Simulation summary

We ran BLYP on H6MgZr [R-3m, #166] (remark: doubtful: it includes the strain energy of another functional's geometry) and found that its E_f is -0.09 eV/atom.

We ran LDA on O3Y2 [R-3m, #166] and found that its E_f is -2.82 eV/atom. Experiment gives O3Y2 (Ia-3) a formation enthalpy of -1906.7 kJ/mol.

We ran MACE-MPA-0 (machine-learned potential) on AuNiSn8 [C222, #21] and found that its E_f is -0.09 eV/atom.

We ran PBEsol on O6Pb2RuZr [P4/mmm, #123] and found that its E_f is -1.76 eV/atom.

We ran r2SCAN on CoFeNi2 [Pmma, #51] (remark: doubtful: it includes the strain energy of another functional's geometry) and found that its E_f is -0.09 eV/atom.

We ran PBEsol on GeSiW [P4/mmm, #123] and found that its E_f is -0.22 eV/atom.

When PbBi [R-3m] is calculated with PBE, the E_f is 0.05 eV/atom.

When Na2PO8Cl [P3] is calculated with MACE-MPA-0 (machine-learned potential), the E_f is -1.22 eV/atom.

We ran PET-OMAD-S (machine-learned potential) on TiHfCN [R3m] and found that its E_f is -1.49 eV/atom.

When CuO2Sn [P4/nmm, #129] is calculated with MACE-MPA-0 (machine-learned potential) (remark: doubtful: it includes the strain energy of another functional's geometry), the E_f is -1.00 eV/atom.

When Bi2O2Se [I4/mmm, #139] is calculated with SevenNet-0 (machine-learned potential), the E_f is -1.02 eV/atom. Measurements on it find a formation enthalpy of -437.7 kJ/mol (298 K, temperature dependence of measured decomposition pressure).

We ran PBE on Fe3NiSb12 [R-3, #148] and found that its E_f is -0.08 eV/atom.